## trigonal GeSi3 (No. 156), -2% biaxial strain parallel to (0001)
PET-OMat-S (machine-learned potential) results
volume per atom: 20 A^3/atom

## zinc-blende GaAs (F-43m), +2.4% uniaxial strain along [110]
rSCAN results
volume per atom: 23 A^3/atom
lab value: unstrained GaAs (F-43m): volume = 22.59 Å³/atom (diffraction)

## Nb2CAs MAX phase (P63/mmc)
PET-OMAD-S (machine-learned potential) results
volume per atom: 14 A^3/atom

## cubic FeNbAs (No. 216)
revTPSS results
volume per atom: 15 A^3/atom

## rhombohedral silver bismuth ditelluride (No. 166)
rev-vdW-DF2 results
volume per atom: 30 A^3/atom
lab value: AgBiTe2 (P-3m1): volume = 29.89 Å³/atom (diffraction)

## tetragonal TaGeSi (No. 107)
r²SCAN results
volume per atom: 15 A^3/atom

## zinc-blende magnesium selenide (No. 216)
GGA-PBE results
volume per atom: 27 A^3/atom

## tetragonal Ru2GeTi (No. 123)
MACE-MPA-0 (machine-learned potential) results
volume per atom: 14 A^3/atom

## tetragonal WNb (No. 129), periodic 2/2 multilayer
GGA-PBEsol results
volume per atom: 16 A^3/atom

## cubic VTl3Se4 (No. 217)
r²SCAN results
volume per atom: 30 A^3/atom

## calcia
PET-MAD-S 1.6+D3(BJ) (machine-learned potential) results
volume per atom: 14 A^3/atom
lab value: volume = 13.94 Å³/atom (298 K, diffraction)

## cubic aluminium nitride (No. 216)
SCAN results
volume per atom: 10 A^3/atom
lab value: AlN (P63mc): volume = 10.43 Å³/atom (diffraction)

## B1 sodium hydride
GGA-PBEsol results
volume per atom: 14 A^3/atom
lab value: volume = 14.53 Å³/atom (diffraction)

## hexagonal MoTiSiC (No. 186)
r²SCAN results
volume per atom: 13 A^3/atom

## bcc metallic lithium
rSCAN results
volume per atom: 21 A^3/atom
lab value: volume = 21.63 Å³/atom (293 K, diffraction)

## galena (lead sulphide) (No. 225), under an applied pressure of 3 GPa
r²SCAN results
volume per atom: 25 A^3/atom
lab value: PbS (Fm-3m) at ambient pressure: volume = 25.91 Å³/atom (150 K, diffraction)

## cubic Cu3Pt (No. 221), under an applied pressure of 12 GPa
PET-OMAD-S (machine-learned potential) results
volume per atom: 12 A^3/atom

## RuAl2 (I4/mmm)
LDA results
volume per atom: 13 A^3/atom

## L12 hafnium trialuminide
MACE-MPA-0 (machine-learned potential) results
volume per atom: 17 A^3/atom

## rock-salt CaSe (Fm-3m), +1% uniaxial strain along [001]
GGA-PBEsol results
volume per atom: 25 A^3/atom

## zircon lutetium vanadate
GGA-PBE results
volume per atom: 13 A^3/atom
lab value: volume = 12.80 Å³/atom (298 K, diffraction)

## tetragonal TaTiC2 (No. 123)
r²SCAN results
volume per atom: 11 A^3/atom

## zinc-blende ZnS (No. 216)
GGA-PBEsol results
volume per atom: 19 A^3/atom
lab value: volume = 19.09 Å³/atom (diffraction)

## zinc-blende GaP (F-43m), at 1.5 GPa
MS2 results
volume per atom: 20 A^3/atom
lab value: GaP (F-43m) at ambient pressure: volume = 20.24 Å³/atom (diffraction)